{"formula": "MgCaS2", "sg": "No. 166", "xc": "PBEsol+D3(BJ)", "calculated minimum direct band gap [eV]": 3.577}
{"formula": "Hf3TiGe2", "sg": "No. 42", "xc": "OFR2", "E_f [eV/atom]": -0.65}
{"formula": "Ca3PN3", "sg": "No. 123", "xc": "PBEsol", "lowest ω_opt(Γ) (< 0 if imaginary) [1/cm]": -454.9}
{"formula": "Ga7P5As2", "sg": "R3m", "xc": "PBEsol", "lowest ω_opt(Γ) (< 0 if imaginary) [1/cm]": 40.37}
{"formula": "In4GaP5", "sg": "No. 160", "xc": "HSE06", "CBM effective mass [mₑ]": 0.10}
{"formula": "Hf4Al2CF", "sg": "No. 164", "case": "on the lattice of Hf4Al2CN", "xc": "HISS+SOC", "electronic density of states near the Fermi level (within about 0.2 eV) [states/eV per atom]": 0.239}
{"formula": "Ta2Nb4AsP5", "sg": "No. 8", "xc": "r2SCAN", "average nearest-neighbor distance around Nb (CN = 6) [Å]": 2.560}
{"formula": "Ti3NbCN3", "sg": "No. 25", "xc": "SevenNet-l3i5 (machine-learned potential)", "lowest ω_opt(Γ) (< 0 if imaginary) [1/cm]": 148.0}
{"formula": "Al4N3As", "sg": "No. 25", "xc": "PET-OMAD-S (machine-learned potential)", "remark": "without LO-TO splitting", "top zone-centre optical mode [1/cm]": 674}
{"formula": "Ba2NiLi", "sg": "No. 160", "xc": "LDA (VWN)", "electronic density of states near the Fermi level (within about 0.2 eV) [states/eV per atom]": 1.016, "Fermi velocity averaged over the Fermi surface [10⁵ m/s]": 2.483}
{"formula": "TaNbW2", "sg": "No. 10", "xc": "SG4", "average volume per atom [Å³ per atom]": 16.5}
{"formula": "CdB2GeO6", "sg": "R-3", "xc": "HSE06", "stiffness matrix element C13 [GPa]": 95.77, "stiffness matrix element C33 [GPa]": 182.7, "stiffness matrix element C44 [GPa]": 47.05, "Poisson's ratio from the Hill-averaged bulk and shear moduli": 0.301, "polycrystalline longitudinal sound velocity [km s⁻¹]": 7.100, "aggregate shear-wave velocity V_S [km s⁻¹]": 3.788}
{"formula": "Ta2Mo4CrWN4", "sg": "No. 107", "xc": "LDA", "calculated band gap E_g [eV]": 0.00}
{"formula": "Mg2AgZn2Hg", "sg": "C2/m", "case": "+1.5% biaxial strain in the (001) plane", "xc": "WC", "electronic density of states near the Fermi level (within about 0.2 eV) [states/eV per atom]": 0.273}
{"formula": "ZnSiN2 (zinc silicon nitride)", "sg": "No. 166", "xc": "r2SCAN", "lowest ω_opt(Γ) (< 0 if imaginary) [1/cm]": 104.3, "Tr(κ_L)/3 at 300 K [W m⁻¹ K⁻¹]": 13.78, "κ_L perpendicular to c at 300 K [W m⁻¹ K⁻¹]": 17.35, "isotopically pure lattice thermal conductivity κ_pure at 300 K, averaged over x, y and z [W m⁻¹ K⁻¹]": 14.13}
{"formula": "Au2Sn3In", "sg": "No. 187", "xc": "r2SCAN", "E_f [eV/atom]": 0.04}
{"formula": "Y2HfZrN2O4", "sg": "C2", "xc": "PBEsol", "calculated minimum direct band gap [eV]": 2.878}
{"formula": "SrGeCl", "sg": "No. 166", "xc": "r2SCAN", "remark": "without LO-TO splitting", "top zone-centre optical mode [1/cm]": 222}
{"formula": "Mg4S2SeTe", "sg": "Amm2", "xc": "PET-OMat-S+D3(BJ) (machine-learned potential)", "incompressibility [GPa]": 50}
{"formula": "Ba3Ga2WO9", "sg": "P-3m1", "xc": "PBEsol", "lowest ω_opt(Γ) (< 0 if imaginary) [1/cm]": 91.94, "mean electronic dielectric constant ε_∞": 5.125, "Tr(κ_L)/3 at 300 K [W m⁻¹ K⁻¹]": 3.745, "κ_L perpendicular to c at 300 K [W m⁻¹ K⁻¹]": 3.575, "c-axis phonon thermal conductivity κ_ph at T = 300 K [W m⁻¹ K⁻¹]": 4.083, "isotopically pure lattice thermal conductivity κ_pure at 300 K, averaged over x, y and z [W m⁻¹ K⁻¹]": 3.753}
{"formula": "HfTiZnGa", "sg": "No. 119", "xc": "r2SCAN", "electrical resistivity at 300 K [μΩ cm]": 33.2}
{"formula": "WMoRu4Rh2", "sg": "No. 38", "case": "on the lattice of WMoRu4Ag2", "xc": "PBEsol", "electronic density of states near the Fermi level (within about 0.2 eV) [states/eV per atom]": 0.672}
{"formula": "Ru2GaAl", "sg": "No. 123", "xc": "r2SCAN", "stiffness matrix element C13 [GPa]": 168.3, "stiffness matrix element C33 [GPa]": 340.5, "stiffness matrix element C44 [GPa]": 132.8, "Poisson's ratio from the Hill-averaged bulk and shear moduli": 0.287, "polycrystalline longitudinal sound velocity [km s⁻¹]": 6.362, "aggregate shear-wave velocity V_S [km s⁻¹]": 3.477}
{"formula": "Zr3NbAg2", "sg": "No. 123", "xc": "LDA", "electronic density of states near the Fermi level (within about 0.2 eV) [states/eV per atom]": 1.087}
{"formula": "Pb2In2STe4", "sg": "No. 160", "xc": "r2SCAN+rVV10", "lowest ω_opt(Γ) (< 0 if imaginary) [1/cm]": 15.90}
{"formula": "ZnPb5Se6", "sg": "No. 12", "xc": "AM05", "calculated band gap E_g [eV]": 0.70}
{"formula": "Hf2ZrAl6", "sg": "No. 191", "xc": "PET-OMat-S (machine-learned potential)", "lowest ω_opt(Γ) (< 0 if imaginary) [1/cm]": 84.84}
{"formula": "BiGaO3", "sg": "Cm", "xc": "TM", "average volume per atom [Å³ per atom]": 12.9}
{"formula": "CaAgP", "sg": "No. 194", "experimental value": "CaAgP (P-62m): volume 19.93 Å³/atom (diffraction)", "xc": "LDA", "average volume per atom [Å³ per atom]": 19.7}
{"formula": "Pt2AgGa", "sg": "I4/mmm", "xc": "WC", "remark": "without LO-TO splitting", "top zone-centre optical mode [1/cm]": 219}
{"formula": "SnBi2S2Te2", "sg": "R3m", "xc": "HSE06", "remark": "doubtful: it includes the strain energy of another functional's geometry", "E_f [eV/atom]": -0.28}
{"formula": "chalcopyrite CuGaSe2", "sg": "I-42d", "experimental value": "band gap 1.68 eV (chalcopyrite, 300 K)", "xc": "HSE06", "calculated minimum direct band gap [eV]": 1.359}